Simulation summary

Formula & Space group & Method & Volume [Å³/atom] & measured \\
\hline
Mn3Pt & P63/mmc, No. 194 & MACE-MPA-0 (machine-learned potential) & 13.5 & Mn3Pt (Pm-3m): volume 14.08 Å³/atom (diffraction) \\